compound, symmetry, system, theory, remark, ω_max(Γ) [cm⁻¹], experimental value
zinc-blende SiSn, -, -, GFN1-xTB (tight binding), without LO-TO splitting, 361, -
TaNb, #65, applied [010]–[001] shear of +1.5%, SevenNet-l3i5 (machine-learned potential), without LO-TO splitting, 186, -
MgCu5O6, #8, -, MACE-MPA-0 (machine-learned potential), without LO-TO splitting, 527, -
SnSi7C8, R3m, -, PET-OMat-S+D3(BJ) (machine-learned potential), without LO-TO splitting, 934, -
C15 SrAl2, -, -, r2SCAN, without LO-TO splitting, 289, -
Ni4GeSi3, #11, -, SevenNet-0 (machine-learned potential), without LO-TO splitting, 354, -
MoS2, -, "2D sheet, under an in-plane biaxial strain of +3.6%", LDA, without LO-TO splitting, 460, -
Mg2CdZnS4, #121, (001) plane strained biaxially by +2.4%, PBE, without LO-TO splitting, 330, -
BSb, #194, -, LDA, without LO-TO splitting, 732, -
RuRhCo2, #10, -, MACE-MPA-0 (machine-learned potential), without LO-TO splitting, 239, -
CuPt-ordered InGaP2, -, under uniaxial strain of +0.5% in the [0001] direction, GFN1-xTB (tight binding), without LO-TO splitting, 342, "unstrained InGaP2 (alloy, F-43m): highest zone-centre phonon 372 cm⁻¹ (infrared transmission)"
Al5P2As3, #160, "+1% biaxial strain in (0001), no Poisson relaxation", PBE, without LO-TO splitting, 434, -